DFT results

We ran r2SCAN on In2GeSiO7 (Cm) (+3.6% biaxial strain in the (001) plane) and found that its electron band mass is 0.31 m_e.
When GeSi3 (R3m) (-1.5% biaxial strain in the (0001) plane) is calculated with LDA (remark: without LO-TO splitting), the maximum zone-center phonon frequency (no LO-TO splitting) is 517 cm^-1. Measurements on Si0.75Ge0.25 (diamond-type random alloy, Fd-3m) find a highest zone-centre phonon of 502 cm⁻¹ (film, 300 K, Raman scattering).
We ran GLLB-SC on cesium tetrachloromercurate (Cs$_2$HgCl$_4$) (#4) and found that its electron band mass is 0.94 m_e.
When YScV2Si4S4 (I4mm) (+2.4% biaxial strain in the (001) plane) is calculated with r2SCAN, the strain along the (001) plane normal is -1.444 %.
We ran PBEsol on PZO (PbZrO$_3$) (#99) (remark: without LO-TO splitting) and found that its maximum zone-center phonon frequency (no LO-TO splitting) is 554 cm^-1.
When AlGaN$_2$ (#160) (R3m atomic arrangement with 12% mixed pairs) is calculated with r2SCAN, the computed band gap E$_g$ is 2.79 eV.
We ran PET-OMAD-S (machine-learned potential) on Pb2MgS2Se (P3m1) (on the lattice of Pb2CdS2Se) and found that its lowest optical phonon frequency at Γ (imaginary shown as negative) is 45.11 cm^-1.
When NbTaS$_2$Te$_2$ (#187) (-3% equibiaxial strain in (0001)) is calculated with LDA, the density of states within about 0.2 eV of the Fermi energy is 1.000 states/eV per atom.
We ran r2SCAN+D3(BJ) on Zn$_4$SiGe$_3$N$_8$ (#1) (under uniaxial strain of -1.2% in the [010] direction) and found that its atomic volume is 11.5 Å³/atom.
When BZO (BaZrO$_3$) (#140) is calculated with rigid-ion Morse (force field) (remark: doubtful), the atomic volume is 14.8 Å³/atom. In experiments on BaZrO3 (Pm-3m), the volume is 14.73 Å³/atom (diffraction).
When GaInO$_2$ (#194) is calculated with LDA, the atomic volume is 12.3 Å³/atom.
When InAlO$_3$ (#194) is calculated with PBEsol, the atomic volume is 10.9 Å³/atom.
We ran PET-OMat-S (machine-learned potential) on HgCdMg$_2$Te$_4$ (#8) (-1% equibiaxial strain in (010)) and found that its ΔE vs. the undeformed cell is 1.292 meV atom⁻¹ and its average of the two in-plane principal stresses (tension taken as positive) is -0.575 GPa.
When ZnNi$_2$Rb$_3$F$_9$ (#123) is calculated with r2SCAN, the maximum spin magnetic moment on a single atom is 1.780 μ_B.
We ran PBEsol on rutile-type vanadium(II) fluoride (+1% equibiaxial strain in (001)) and found that its maximum spin magnetic moment on a single atom is 2.690 μ_B, its ΔE vs. the undeformed cell is 0.714 meV atom⁻¹ and its average of the two in-plane principal stresses (tension taken as positive) is 1.414 GPa.
When GeSi$_3$O$_8$ (#65) (under uniaxial strain of -0.75% in the [010] direction) is calculated with PBE, the atomic volume is 8.4 Å³/atom.
When orthorhombic barium plumbate (initial space group C2/m) is calculated with PBEsol, the computed band gap E$_g$ is 0.25 eV.
When Cs2AgSbCl6 double perovskite (Fm-3m) is calculated with PBE, the hole effective mass m$_h$* harmonically averaged over directions is 0.440 m_e.
We ran PBEsol on AlInCu$_2$O$_4$ (#164) and found that its Hill-averaged shear modulus G$_H$ is 48.29 GPa, its VRH Young's modulus is 130.9 GPa, its c$_{11}$ is 199.3 GPa, its c$_{12}$ is 85.53 GPa and its c$_{13}$ is 111.3 GPa.
When Ga$_5$P$_2$As$_2$Sb (#160) (+3% (0001) biaxial strain, out-of-plane dimension fixed) is calculated with PBE, the ΔE vs. the undeformed cell is 18.06 meV atom⁻¹ and the average of the two in-plane principal stresses (tension taken as positive) is 3.925 GPa.
When V4FeS8 (F-43m) is calculated with r2SCAN, the spin polarization ratio near the Fermi energy is 4.03 % and the maximum spin magnetic moment on a single atom is 3.436 μ_B.
When Al$_4$TeSe$_2$S (#156) (under uniaxial strain of -0.8% in the [1-100] direction) is calculated with PBE+D3(BJ), the lattice parameter a is 3.750 Å, the unit cell dimension c is 16.38 Å, the crystal density is 3.527 g/cc, the average nearest-neighbour interatomic distance is 2.466 Å, the distance from tellurium to the closest atom in its first coordination shell is 2.601 Å and the longest Te bond length in the first coordination shell is 2.603 Å.
When antimony (Sb) (#123) is calculated with LDA, the density of states within about 0.4 eV of the Fermi energy is 0.520 states/eV per atom.
When Sn$_2$Ge$_5$C (#160) is calculated with r2SCAN+rVV10 (remark: doubtful: it includes the strain energy of another functional's geometry), the heat of formation is 0.31 eV per atom.
When Rb3Lu2P3 (R-3m) is calculated with revPBE, the density of states within about 0.2 eV of the Fermi energy is 0.459 states/eV per atom.
We ran PBEsol on NbSF$_2$ (#123) (-4.5% (001) biaxial strain, out-of-plane dimension fixed) (remark: without LO-TO splitting) and found that its maximum zone-center phonon frequency (no LO-TO splitting) is 724 cm^-1.
We ran LDA on Ge$_3$Si (#115) and found that its atomic volume is 21.2 Å³/atom.
We ran r2SCAN on B1 lithium chloride (+2% (001) biaxial strain, out-of-plane dimension fixed) and found that its lowest optical phonon frequency at Γ (imaginary shown as negative) is 148.0 cm^-1, its average electronic part of the relative permittivity is 2.778, its long-wavelength refractive index n$_∞$ averaged over polarisation directions is 1.667 and its birefringence n$_∥$ − n$_⊥$ relative to the optic axis is -0.003. Experimentally, unstrained LiCl (Fm-3m) has an electronic permittivity of 2.75 (optical). Experimentally, unstrained LiCl (NaCl type, Fm-3m) has a refractive index of 1.662 (at 589 nm, 291 K).
When PtNiAlAs (Pmn21) (+1.5% biaxial strain in the (001) plane) is calculated with PBE, the longest As bond length in the first coordination shell is 2.919 Å and the strain along the (001) plane normal is -2.079 %.
When Hf$_2$BiKO$_6$ (#25) is calculated with r2SCAN, the lattice parameter a is 4.081 Å, the b lattice parameter is 8.276 Å, the unit cell dimension c is 4.143 Å, the crystal density is 8.320 g/cc, the average nearest-neighbour interatomic distance is 2.139 Å and the distance from hafnium to the closest atom in its first coordination shell is 1.986 Å.
When AlBNP (#187) is calculated with LDA, the lowest optical phonon frequency at Γ (imaginary shown as negative) is 51.42 cm^-1.
When YRu4Al8 (I4/mmm) is calculated with PET-OMat-S (machine-learned potential) (remark: without LO-TO splitting), the maximum zone-center phonon frequency (no LO-TO splitting) is 404 cm^-1.